Calculated properties

| formula | symmetry | system | lab value | functional | remark | result |
|---|---|---|---|---|---|---|
| Al₅Ir₄Nb | No. 123 | - | - | OFR2 | - | density of states within about 0.4 eV of the Fermi energy 0.286 states/eV per atom |
| fcc La | Fm-3m | - | bulk modulus 24.8 GPa (fcc) | MACE-MPA-0 (machine-learned potential) | - | B0 23 GPa |
| Au3InSb2 | I4/mmm | (100) surface, 5.9 Å film | - | r2SCAN+SOC | doubtful | density of states within about 0.2 eV of the Fermi energy 0.447 states/eV per atom |
| CoRh₂Cr | No. 139 | (100) facet, t_film = 5.6 Å | - | PBEsol+DMFT | - | maximum long-time d-shell magnetic moment in the paramagnetic phase 4.041 μB; maximum short-time (τ = 0) d-shell moment 4.187 μB |
| NiTiP | No. 62 | (001) facet, t_film = 6.9 Å | - | DFT-HSE06 | - | spin polarization around the Fermi energy 13.89 %; maximum site-projected spin moment 1.200 μB |
| ordered ZrTe₀.₅Se₀.₅ | No. 26 | - | - | DFT-r2SCAN | - | B0 93 GPa |
| B2 iron monoaluminide | - | - | ordered moment 0 μB (for Fe) | optB86b-vdW | - | density of states within about 0.4 eV of the Fermi energy 1.418 states/eV per atom; maximum site-projected spin moment 0.000 μB |
| ordered Mg₀.₅Cd₀.₂₅Zn₀.₂₅Te | No. 160 | neutral antisite Mg on the Cd sublattice, 32 atoms per supercell | - | ωB97X | - | theoretical width of the largest electronic gap close to EF 6.392 eV; theoretical E_LUMO − E_HOMO 6.392 eV |
| ordered Na₀.₅Li₀.₅BeP | No. 164 | (112̄0) facet, t_film = 5.5 Å | - | HSEsol | doubtful: it includes the strain energy of another functional's geometry | surface energy γ 1.0 J/m2 |
| TiSnS3Se | - | neutral Se vacancy (next to 2 Sn and 1 Ti) in a sheet, 36-atom cell | - | DFT-PBEsol | doubtful: the moment doesn't fit the electron count, so bands are partly filled on this k-mesh | theoretical width of the largest electronic gap close to EF 0.517 eV; theoretical E_LUMO − E_HOMO 0.000 eV |
| Sn₃Au₂ | No. 167 | (101̄1) facet, t_film = 11.7 Å | - | DFT (LDA) | - | workfunction 4.7 eV |
| magnesium metasilicate post-perovskite | - | Bi-on-Si substitution, 8.33% Bi substitution | - | DFT-PBEsol | - | net spin magnetization integrated over the cell 1 μB; maximum site-projected spin moment 0.168 μB |
| RhIr₂ | No. 164 | (0001) facet, t_film = 13.2 Å | - | DFT-HSE06 | - | workfunction 5.5 eV |
| ordered Hf₁.₅Zr₀.₅Ni₂GaSb | No. 5 | - | - | SevenNet-l3i5 (machine-learned potential) | - | ΔEf -0.7 eV/atom |
| AuMgBa | No. 129 | (101) facet, t_film = 4.0 Å | - | DFT-PBEsol | - | workfunction 3.1 eV |
| RhTiAs | No. 216 | (110) facet, t_film = 10.3 Å | - | DFT-PBEsol | - | valence band maximum below the vacuum level 4.2 eV |
| In₉Rh₂ | No. 14 | Pt-on-Rh substitution, 1 out of 8 | - | HISS | - | density of states within about 0.4 eV of the Fermi energy 0.249 states/eV per atom |
| ZnCu₃ | No. 221 | - | - | DFT (LDA) | - | density of states within about 0.2 eV of the Fermi energy 0.288 states/eV per atom; mean carrier speed at the Fermi energy 10.74 10⁵ m/s |
| V3Mo5N8 | P-3m1 | As substituting for N (next to 3 Mo and 3 V), 1 in 16 | - | DFT-PBEsol | - | ΔE_sub 4.0 eV |
| ordered Cd₀.₈Hg₀.₂S₀.₈Se₀.₂ | No. 1 | Bi-on-S substitution (site 4 of 4), 1 out of 12 | - | AM05 | doubtful: it includes the strain energy of another functional's geometry | ΔE_sub 2.7 eV |
| Ba4BO7 | P1 | close pair | - | DFT-HSE06 | doubtful: it includes the strain energy of another functional's geometry | pair interaction energy (negative = attractive) 5.018 eV |
| Pb₂IrCoNb₂ | No. 115 | - | - | DFT-HSE06 | - | calculated density 12.28 g/cm³; average nearest-neighbor distance 2.619 Å; average distance d_avg from Ir to the 8 nearest atoms 2.691 Å; average distance d_avg from Co to the 8 nearest atoms 2.619 Å |
| MnSnS4 | P2/m | - | - | DFT (LDA) | - | density of states within about 0.2 eV of the Fermi energy 0.243 states/eV per atom; spin polarization around the Fermi energy -26.53 %; maximum site-projected spin moment 2.770 μB |
| Ta6Co7 | R-3m | - | - | DFT-r2SCAN | - | cell length a 4.825 Å; lattice parameter c 25.94 Å |
| ZrMo2Se4Te2 | Cm | sheet, 1 layer | - | rVV10 | - | cleaving energy 0.5 J/m2 |
| Chevrel-phase Mo₆SrSe₈ | - | Ti-on-Mo substitution, 1 out of 12 | - | DFT-HSE06 | doubtful: the average over energy may be far from the value at the Fermi level itself, and can even change the other way | density of states within about 0.4 eV of the Fermi energy 0.170 states/eV per atom |
| alpha-cristobalite silica | - | - | a = 4.97, c = 6.93 Å (low cristobalite), density 2.26 g/cm³ (cristobalite, X-ray density, phase in fly ash sintered at 1200 C, X-ray diffraction) | DFT-HSE06 | - | cell length a 5.068 Å; lattice parameter c 7.084 Å; calculated density 2.194 g/cm³; average nearest-neighbor distance 1.609 Å; minimum interatomic distance 1.609 Å |
| ZrCoNiIn | F-43m | - | - | BEEF-vdW | - | density of states within about 0.4 eV of the Fermi energy 0.751 states/eV per atom; spin polarization around the Fermi energy -12.73 %; maximum site-projected spin moment 1.008 μB |
| Y₆Sb₅Se | No. 12 | - | - | DFT-PBEsol | - | ΔEf -1.3 eV/atom |
| HgCd₃BeS₅ | No. 1 | - | - | DFT-PBEsol | - | enthalpy of mixing ΔH_mix from the I4̄ end members BeCd₄S₅ and BeHg₄S₅ 0.175 meV atom⁻¹ |
| VTiZrN₃ | No. 156 | S-on-N substitution (next to 3 Ti and 3 V), 1 out of 12 | - | OFR2 | - | density of states within about 0.4 eV of the Fermi energy 0.454 states/eV per atom |
| ordered ZrBr₀.₅Cl₂.₅ | No. 38 | S-on-Cl substitution (site 1 of 3), 1 out of 20 | - | r2SCAN+D3(BJ) | - | cell length a 6.076 Å; b 10.98 Å; lattice parameter c 6.498 Å; average distance from the impurity site to the 2 nearest atoms 2.433 Å; relative variation of the volume per atom -0.666 % |